orthorhombic AlScCa2S5 (Cmc21), T = 300 K by r2SCAN meta-GGA -> κ_lat 2.1 W m-1 K-1, isotopically pure lattice thermal conductivity 2.1 W m-1 K-1, lattice thermal conductivity at a grain size of 100 nm 1.8 W m-1 K-1, lattice thermal diffusivity α_L 1.2 mm²/s, volumetric specific heat at constant volume 1.76 MJ/(m³ K), heat-capacity-weighted anharmonic phonon linewidth as a percentage of frequency 2.2
orthorhombic lanthanum aluminium oxide (Cmcm), T = 600 K by r2SCAN meta-GGA -> κ_lat 2.2 W m-1 K-1, isotopically pure lattice thermal conductivity 2.2 W m-1 K-1, lattice thermal conductivity at a grain size of 100 nm 1.8 W m-1 K-1, lattice thermal diffusivity α_L 0.87 mm²/s, volumetric specific heat at constant volume 2.55 MJ/(m³ K), heat-capacity-weighted anharmonic phonon linewidth as a percentage of frequency 5.2
monoclinic Pr2Te4O11 (C2/c), T = 300 K by r2SCAN meta-GGA -> lattice contribution to the thermal conductivity parallel to a 2.5 W m-1 K-1, lattice contribution to the b-axis thermal conductivity 1.9 W m-1 K-1, lattice thermal conductivity κ_l in the c direction 1.9 W m-1 K-1
rhombohedral VCrSc2O6 (R3), T = 600 K by r²SCAN+U -> κ_lat 6.6 W m-1 K-1, isotopically pure lattice thermal conductivity 6.6 W m-1 K-1, lattice thermal conductivity at a grain size of 100 nm 5.2 W m-1 K-1, lattice thermal diffusivity α_L 1.8 mm²/s, volumetric specific heat at constant volume 3.58 MJ/(m³ K), heat-capacity-weighted anharmonic phonon linewidth as a percentage of frequency 2.9
anatase titanium(IV) oxide, T = 300 K by r2SCAN meta-GGA -> lattice contribution to the thermal conductivity parallel to a 12 W m-1 K-1, lattice contribution to the b-axis thermal conductivity 12 W m-1 K-1, lattice thermal conductivity κ_l in the c direction 5.8 W m-1 K-1; vs measured: TiO2 (I41/amd): thermal conductivity 13.9 W/(m K) (film, 345 nm, in the basal plane, 295 K, beam-offset time-domain thermoreflectance), thermal conductivity 4.3 W/(m K) (film, 345 nm, along c, 295 K, time-domain thermoreflectance)
trigonal CAS2 (P-3c1), T = 300 K by r2SCAN meta-GGA -> lattice contribution to the thermal conductivity parallel to a 11 W m-1 K-1, lattice contribution to the b-axis thermal conductivity 11 W m-1 K-1, lattice thermal conductivity κ_l in the c direction 6.4 W m-1 K-1; vs measured: CaAl2Si2O8 (anorthite, P-1): thermal conductivity 1.67 W/(m K) (bulk average, natural An96, from water-saturated powder, needle probe), thermal conductivity 1.69 W/(m K) (293 K)
tetragonal Mn2CaBaO5 (P4/mmm), T = 600 K by r²SCAN+U -> κ_lat 4.3 W m-1 K-1, isotopically pure lattice thermal conductivity 4.3 W m-1 K-1, lattice thermal conductivity at a grain size of 100 nm 3.5 W m-1 K-1, lattice thermal diffusivity α_L 1.4 mm²/s, volumetric specific heat at constant volume 3.14 MJ/(m³ K), heat-capacity-weighted anharmonic phonon linewidth as a percentage of frequency 4.3
ZnTi(BO3)2 (P21/c), at 300 K by r2SCAN meta-GGA -> κ_lat 3.4 W m-1 K-1, isotopically pure lattice thermal conductivity 3.5 W m-1 K-1, lattice thermal conductivity at a grain size of 100 nm 2.8 W m-1 K-1, lattice thermal diffusivity α_L 1.2 mm²/s, volumetric specific heat at constant volume 2.78 MJ/(m³ K), heat-capacity-weighted anharmonic phonon linewidth as a percentage of frequency 3.2
orthorhombic manganese(II) selenate (Pnma), T = 300 K by r²SCAN+U -> κ_lat 1.8 W m-1 K-1, isotopically pure lattice thermal conductivity 1.8 W m-1 K-1, lattice thermal conductivity at a grain size of 100 nm 1.5 W m-1 K-1, lattice thermal diffusivity α_L 0.77 mm²/s, volumetric specific heat at constant volume 2.28 MJ/(m³ K), heat-capacity-weighted anharmonic phonon linewidth as a percentage of frequency 4.9
monoclinic Zn2GeF8 (C2/m), T = 300 K by r2SCAN meta-GGA -> κ_lat 3.2 W m-1 K-1, isotopically pure lattice thermal conductivity 3.2 W m-1 K-1, lattice thermal conductivity at a grain size of 100 nm 2.6 W m-1 K-1, lattice thermal diffusivity α_L 1.1 mm²/s, volumetric specific heat at constant volume 3.00 MJ/(m³ K), heat-capacity-weighted anharmonic phonon linewidth as a percentage of frequency 5.3
D03 WTa3, T = 600 K by r2SCAN meta-GGA (remark: metallic, and in good metals electrons carry most of the heat; by r2SCAN, their part is 71 W/(m K) at 300 K; the lattice part leaves out scattering by electrons, so may be too high) -> κ_lat 28 W m-1 K-1, isotopically pure lattice thermal conductivity 28 W m-1 K-1, lattice thermal conductivity at a grain size of 100 nm 19 W m-1 K-1, lattice thermal diffusivity α_L 12 mm²/s, volumetric specific heat at constant volume 2.36 MJ/(m³ K), heat-capacity-weighted anharmonic phonon linewidth as a percentage of frequency 0.36
hexagonal ZrO (P-62m), at 300 K by r2SCAN meta-GGA (remark: metallic, and in good metals electrons carry most of the heat; the lattice part leaves out scattering by electrons, so may be too high) -> lattice contribution to the thermal conductivity parallel to a 36 W m-1 K-1, lattice contribution to the b-axis thermal conductivity 36 W m-1 K-1, lattice thermal conductivity κ_l in the c direction 38 W m-1 K-1
perovskite gadolinium manganite, T = 600 K by r²SCAN+U -> κ_lat 3.1 W m-1 K-1, isotopically pure lattice thermal conductivity 3.1 W m-1 K-1, lattice thermal conductivity at a grain size of 100 nm 2.6 W m-1 K-1, lattice thermal diffusivity α_L 0.92 mm²/s, volumetric specific heat at constant volume 3.34 MJ/(m³ K), heat-capacity-weighted anharmonic phonon linewidth as a percentage of frequency 4.2
Ba3Te2O9 (P63/mmc), at 600 K by r2SCAN meta-GGA -> lattice contribution to the thermal conductivity parallel to a 1.1 W m-1 K-1, lattice contribution to the b-axis thermal conductivity 1.1 W m-1 K-1, lattice thermal conductivity κ_l in the c direction 1.4 W m-1 K-1
rankinite (tricalcium disilicate), T = 600 K by r2SCAN meta-GGA -> lattice contribution to the thermal conductivity parallel to a 1.4 W m-1 K-1, lattice contribution to the b-axis thermal conductivity 1.2 W m-1 K-1, lattice thermal conductivity κ_l in the c direction 1.2 W m-1 K-1
rhombohedral RuAlBa2O6 (R-3m), T = 300 K by r2SCAN meta-GGA -> κ_lat 5.1 W m-1 K-1, isotopically pure lattice thermal conductivity 5.1 W m-1 K-1, lattice thermal conductivity at a grain size of 100 nm 3.7 W m-1 K-1, lattice thermal diffusivity α_L 2.0 mm²/s, volumetric specific heat at constant volume 2.50 MJ/(m³ K), heat-capacity-weighted anharmonic phonon linewidth as a percentage of frequency 1.7
hexagonal CoBa3Sb2O9 (P63/mmc), T = 300 K by r²SCAN+U -> κ_lat 2.0 W m-1 K-1, isotopically pure lattice thermal conductivity 2.0 W m-1 K-1, lattice thermal conductivity at a grain size of 100 nm 1.8 W m-1 K-1, lattice thermal diffusivity α_L 0.84 mm²/s, volumetric specific heat at constant volume 2.35 MJ/(m³ K), heat-capacity-weighted anharmonic phonon linewidth as a percentage of frequency 3.3
tetragonal digallium trisulfide (I41md), T = 300 K by r²SCAN+rVV10 -> κ_lat 5.3 W m-1 K-1, isotopically pure lattice thermal conductivity 5.4 W m-1 K-1, lattice thermal conductivity at a grain size of 100 nm 2.8 W m-1 K-1, lattice thermal diffusivity α_L 3.5 mm²/s, volumetric specific heat at constant volume 1.54 MJ/(m³ K), heat-capacity-weighted anharmonic phonon linewidth as a percentage of frequency 1.3
tetragonal Bi2LuO4I (P4/mmm), T = 300 K by r2SCAN meta-GGA -> κ_lat 4.8 W m-1 K-1, isotopically pure lattice thermal conductivity 4.8 W m-1 K-1, lattice thermal conductivity at a grain size of 100 nm 3.7 W m-1 K-1, lattice thermal diffusivity α_L 2.4 mm²/s, volumetric specific heat at constant volume 1.97 MJ/(m³ K), heat-capacity-weighted anharmonic phonon linewidth as a percentage of frequency 3.5
cubic Sc5CuTe8 (F-43m), T = 300 K by r²SCAN+rVV10 -> κ_lat 2.6 W m-1 K-1, isotopically pure lattice thermal conductivity 2.6 W m-1 K-1, lattice thermal conductivity at a grain size of 100 nm 1.5 W m-1 K-1, lattice thermal diffusivity α_L 2.0 mm²/s, volumetric specific heat at constant volume 1.31 MJ/(m³ K), heat-capacity-weighted anharmonic phonon linewidth as a percentage of frequency 2.3
monoclinic GaCd2CuS4 (Cm), T = 300 K by r2SCAN meta-GGA -> lattice contribution to the thermal conductivity parallel to a 2.3 W m-1 K-1, lattice contribution to the b-axis thermal conductivity 3.0 W m-1 K-1, lattice thermal conductivity κ_l in the c direction 1.9 W m-1 K-1
triclinic CrAlGd3S7 (P1), T = 300 K by r2SCAN meta-GGA -> κ_lat 1.2 W m-1 K-1, isotopically pure lattice thermal conductivity 1.2 W m-1 K-1, lattice thermal conductivity at a grain size of 100 nm 0.91 W m-1 K-1, lattice thermal diffusivity α_L 0.68 mm²/s, volumetric specific heat at constant volume 1.78 MJ/(m³ K), heat-capacity-weighted anharmonic phonon linewidth as a percentage of frequency 3.1
monoclinic SnBa2OF6 (Cc), T = 300 K by r2SCAN meta-GGA -> κ_lat 1.2 W m-1 K-1, isotopically pure lattice thermal conductivity 1.2 W m-1 K-1, lattice thermal conductivity at a grain size of 100 nm 1.1 W m-1 K-1, lattice thermal diffusivity α_L 0.55 mm²/s, volumetric specific heat at constant volume 2.26 MJ/(m³ K), heat-capacity-weighted anharmonic phonon linewidth as a percentage of frequency 5.4
4H-carborundum, T = 300 K by r2SCAN meta-GGA -> lattice contribution to the thermal conductivity parallel to a 420 W m-1 K-1, lattice contribution to the b-axis thermal conductivity 420 W m-1 K-1, lattice thermal conductivity κ_l in the c direction 340 W m-1 K-1; vs measured: thermal conductivity 4.8 W/(cm K) (4H, single crystal, 5e+15 carriers per cm³, in the basal plane, 298 K, n-type, steady-state temperature difference), thermal conductivity 345 W/(m K) (4H, single crystal, along c, 300 K, semi-insulating)
monoclinic La3SbO3 (C2/m), T = 600 K by r2SCAN meta-GGA -> κ_lat 1.4 W m-1 K-1, isotopically pure lattice thermal conductivity 1.4 W m-1 K-1, lattice thermal conductivity at a grain size of 100 nm 1.2 W m-1 K-1, lattice thermal diffusivity α_L 0.77 mm²/s, volumetric specific heat at constant volume 1.81 MJ/(m³ K), heat-capacity-weighted anharmonic phonon linewidth as a percentage of frequency 7.2
MgFeGaO4 (Imma), at 600 K by r²SCAN+U -> κ_lat 9.3 W m-1 K-1, isotopically pure lattice thermal conductivity 9.4 W m-1 K-1, lattice thermal conductivity at a grain size of 100 nm 5.7 W m-1 K-1, lattice thermal diffusivity α_L 2.6 mm²/s, volumetric specific heat at constant volume 3.61 MJ/(m³ K), heat-capacity-weighted anharmonic phonon linewidth as a percentage of frequency 3.7
hexagonal In2SrN2 (P63/mmc), T = 600 K by r2SCAN meta-GGA -> κ_lat 6.5 W m-1 K-1, isotopically pure lattice thermal conductivity 6.5 W m-1 K-1, lattice thermal conductivity at a grain size of 100 nm 4.7 W m-1 K-1, lattice thermal diffusivity α_L 2.9 mm²/s, volumetric specific heat at constant volume 2.26 MJ/(m³ K), heat-capacity-weighted anharmonic phonon linewidth as a percentage of frequency 4.2
AgScW2O8 (C2/c), at 300 K by r2SCAN meta-GGA -> κ_lat 3.5 W m-1 K-1, isotopically pure lattice thermal conductivity 3.5 W m-1 K-1, lattice thermal conductivity at a grain size of 100 nm 2.8 W m-1 K-1, lattice thermal diffusivity α_L 1.4 mm²/s, volumetric specific heat at constant volume 2.54 MJ/(m³ K), heat-capacity-weighted anharmonic phonon linewidth as a percentage of frequency 2.2
monoclinic Sn2MgK2S6 (C2/m), T = 300 K by r²SCAN+rVV10 -> κ_lat 2.2 W m-1 K-1, isotopically pure lattice thermal conductivity 2.2 W m-1 K-1, lattice thermal conductivity at a grain size of 100 nm 1.7 W m-1 K-1, lattice thermal diffusivity α_L 1.4 mm²/s, volumetric specific heat at constant volume 1.55 MJ/(m³ K), heat-capacity-weighted anharmonic phonon linewidth as a percentage of frequency 2.6
monoclinic Ba2GeSe2S2 (P21/m), T = 600 K by r²SCAN+rVV10 -> lattice contribution to the thermal conductivity parallel to a 0.60 W m-1 K-1, lattice contribution to the b-axis thermal conductivity 0.73 W m-1 K-1, lattice thermal conductivity κ_l in the c direction 0.71 W m-1 K-1
monoclinic Dy2OS2 (P21/c), T = 300 K by r2SCAN meta-GGA -> lattice contribution to the thermal conductivity parallel to a 3.4 W m-1 K-1, lattice contribution to the b-axis thermal conductivity 4.3 W m-1 K-1, lattice thermal conductivity κ_l in the c direction 3.7 W m-1 K-1
xenotime-type dysprosium orthoarsenate, T = 600 K by r2SCAN meta-GGA -> lattice contribution to the thermal conductivity parallel to a 5.0 W m-1 K-1, lattice contribution to the b-axis thermal conductivity 5.0 W m-1 K-1, lattice thermal conductivity κ_l in the c direction 6.3 W m-1 K-1